First-principles data

Calculations on orthorhombic TmMo2Fe10 (Immm, #71) with DFT-PBE yield an a-axis length of 4.714 Å, a lattice constant b of 8.482 Å and a unit-cell edge length c of 8.538 Å.
Calculations on trigonal Rb2LiRhCl6 (P-3m1, #164) with DFT-PBEsol yield an a-axis length of 6.923 Å, a unit-cell edge length c of 6.035 Å, a mass per unit volume of 3.271 g/cm3 and an avg. NN distance r_NN of 2.568 Å.
Calculations on monoclinic CuNi2O3 (C2/m, #12) with DFT-PBEsol yield an a-axis length of 5.100 Å, a lattice constant b of 8.786 Å, a unit-cell edge length c of 5.096 Å, a mass per unit volume of 7.118 g/cm3, an avg. NN distance r_NN of 1.990 Å and a conventional-cell β of 110.7 deg.
With DFT-PBEsol, we obtain for MnCo3Ni (R3m) (at 2 GPa) an a-axis length of 2.429 Å, a unit-cell edge length c of 29.90 Å, a mass per unit volume of 9.467 g/cm3, an avg. NN distance r_NN of 2.404 Å, a shortest Co nearest-neighbour distance of 2.387 Å and a longest Co bond length in the first coordination shell of 2.470 Å.
Calculations on tetragonal HfSnSe4 (P-4m2, #115) (at 2 GPa) with DFT-PBEsol yield an a-axis length of 4.522 Å, a unit-cell edge length c of 6.930 Å, a mass per unit volume of 7.184 g/cm3, an avg. NN distance r_NN of 2.633 Å, a shortest Hf nearest-neighbour distance of 2.583 Å and a longest Hf bond length in the first coordination shell of 2.583 Å.
Calculations on rhombohedral Cs2HF (R-3m, #166) (+1.2% uniaxial strain along [0001]) with DFT-PBE yield an a-axis length of 4.405 Å, a unit-cell edge length c of 22.03 Å, a mass per unit volume of 3.847 g/cm3, an avg. NN distance r_NN of 3.113 Å, a shortest F nearest-neighbour distance of 3.090 Å and a longest F bond length in the first coordination shell of 3.090 Å.
Calculations on hexagonal Cr2CN (P-6m2, #187) with DFT-PBEsol yield an a-axis length of 2.667 Å, a unit-cell edge length c of 10.31 Å, a mass per unit volume of 6.798 g/cm3, an avg. NN distance r_NN of 2.004 Å, a shortest Cr nearest-neighbour distance of 1.989 Å and a longest Cr bond length in the first coordination shell of 2.018 Å.
With DFT-PBEsol, we obtain for cubic perovskite PbSnO3 (Pm-3m) (at 5 GPa) an a-axis length of 4.034 Å, a mass per unit volume of 9.460 g/cm3, an avg. NN distance r_NN of 2.184 Å and a ⟨d⟩ from the Sn site to its 6 NNs of 2.017 Å. As measured, PbSnO3 (phase not stated) at ambient pressure has a density of 8.1 g/cm³.
Calculations on tetragonal InGaO3 (I4/mcm, #140) (at 5 GPa) with DFT-PBEsol yield an a-axis length of 5.359 Å, a unit-cell edge length c of 7.317 Å, a mass per unit volume of 7.351 g/cm3, an avg. NN distance r_NN of 1.975 Å, a shortest In nearest-neighbour distance of 2.223 Å and a longest In bond length in the first coordination shell of 2.223 Å.
Calculations on tetragonal ordered TlTa0.5Nb0.5O3 (P4/mmm, #123) (+2% uniaxial strain along [110]) with DFT-PBEsol yield an a-axis length of 4.059 Å, a unit-cell edge length c of 8.045 Å, a mass per unit volume of 9.757 g/cm3, an avg. NN distance r_NN of 2.182 Å, a shortest O nearest-neighbour distance of 2.010 Å and a longest O bond length in the first coordination shell of 2.030 Å.
With DFT-r2SCAN, we obtain for hexagonal ordered Ta0.5Nb0.5C (P-6, #174) an a-axis length of 5.299 Å, a unit-cell edge length c of 6.012 Å, a mass per unit volume of 10.15 g/cm3 and an avg. NN distance r_NN of 2.165 Å.
With DFT-PBEsol, we obtain for orthorhombic platinum silicide (Pnma, #62) an a-axis length of 5.585 Å, a lattice constant b of 3.608 Å, a unit-cell edge length c of 5.913 Å, a mass per unit volume of 12.44 g/cm3, an avg. NN distance r_NN of 2.422 Å and a shortest Si nearest-neighbour distance of 2.422 Å. In the lab, it shows a = 5.595, b = 3.603, c = 5.932 Å (diffraction, on the paper's own axes) and a density of 12.4 g/cm³ (orthorhombic, 298 K).
With PBE+U, we obtain for monoclinic Er4Gd2Zn2Si7 (C2/m, #12) an a-axis length of 10.42 Å, a lattice constant b of 4.020 Å, a unit-cell edge length c of 14.39 Å and a conventional-cell β of 92.80 deg.
With DFT (LDA), we obtain for cubic Mn3RhN (Pm-3m, #221) (at 3 GPa) an a-axis length of 3.668 Å, a mass per unit volume of 9.483 g/cm3, an avg. NN distance r_NN of 1.986 Å, a shortest Mn nearest-neighbour distance of 1.834 Å, a longest Mn bond length in the first coordination shell of 1.834 Å and a (V − V_0)/V_0 of -0.859 %.
Calculations on YNbO4 (P21/c) (+1.2% biaxial strain in the (001) plane) with DFT-r2SCAN yield an a-axis length of 5.906 Å, a lattice constant b of 5.030 Å, a unit-cell edge length c of 5.744 Å, a mass per unit volume of 5.114 g/cm3, an avg. NN distance r_NN of 2.016 Å and a shortest Y nearest-neighbour distance of 2.232 Å. Experimentally, unstrained YNbO4 (β-fergusonite, C2/c) has a density of 5.57 g/cm³ (calculated from cell).
Calculations on monoclinic ordered LiTa0.5Nb0.5O3 (C2, #5) (+0.5% biaxial strain in the (100) plane) with DFT-PBEsol yield an a-axis length of 5.031 Å, a lattice constant b of 9.643 Å, a unit-cell edge length c of 5.070 Å, a mass per unit volume of 5.299 g/cm3, an avg. NN distance r_NN of 1.977 Å and a shortest Ta nearest-neighbour distance of 1.957 Å.